compound	space group	system	theory	remark	result	expt.
Pb₃Pd₂Hf₃	P-62m, No. 189	-	r2SCAN+SOC	-	computed band-gap energy 0.00 eV	-
CrNbMo₂W₂C₆	Cm, No. 8	-	PET-OMAD-S (machine-learned potential)	-	volume 10.1 A^3/atom	-
ordered Sc₀.₅Ga₀.₅N	P3m1, No. 156	at 1.5 GPa	GLLB-SC	-	average electron effective mass 0.24 m0	-
CdHgZn2S4	P1	-	Stillinger-Weber (force field)	-	Voigt–Reuss–Hill shear modulus 29.34 GPa; Hill Young's modulus E_H 77.94 GPa; largest normal-mode wavenumber at the simulation cell's Brillouin-zone center 449.3 cm⁻¹; relative energy vs. I-4 ordering 5.698 meV per atom; Hill-averaged Poisson ratio 0.328; polycrystalline longitudinal elastic wave velocity v_l 4.640 km s⁻¹	-
Ag₄SeF₂	I4/mmm, No. 139	-	r2SCAN+D3(BJ)	-	computed direct band gap 2.241 eV	-
TaW3Cu2	Cmmm	-	GGA-PBEsol	-	ΔH_f 0.21 eV per atom	-
ordered AuAl₀.₅Ga₀.₅Se₂	I222, No. 23	-	rev-vdW-DF2	-	volume 24.3 A^3/atom	-
monoclinic HfO2	P21/c	+3% shear strain between [010] and [001]	HSE06 hybrid DFT	-	computed band-gap energy 5.71 eV	unstrained HfO2 (P21/c): band gap = 5.9 eV
Au₆PtMg	I4/mmm, No. 139	-	EAM (force field)	-	B_0 149 GPa	-
PbTi₅	Cmmm, No. 65	-	r2SCAN meta-GGA	-	Debye temperature from elastic constants 351.8 K	-
Sn₃Sc₂N₄	P-3m1, No. 164	-	SevenNet-0 (machine-learned potential)	-	volume 15.1 A^3/atom	-
NiPSiO	Pmc2₁, No. 26	-	PET-OMat-S (machine-learned potential)	doubtful: it relaxed to a cell whose proportions differ from the given one's by over 8%	volume 15.8 A^3/atom	-
C₁₃H₁₁Br₂N₂Sb	Cm, No. 8	under biaxial strain of -0.8% in the (001) plane	GW (G₀W₀@r2SCAN)	-	computed band-gap energy 4.19 eV	-
Ni₃RuY₄	I4/mmm, No. 139	ordered, space group I4/mmm, 42% unlike pairs	WC	doubtful: it includes the strain energy of another functional's geometry	relative energy vs. P4/mmm ordering 8.262 meV per atom	-
B2 TiAl	Pm-3m	-	GGA-PBEsol	-	computed band-gap energy 0.00 eV	TiAl (phase not stated): band gap = 0 eV (metallic, no gap)
Bi₂AcLi₂Na	P-3m1, No. 164	-	r2SCAN meta-GGA	-	average electron effective mass 0.41 m0	-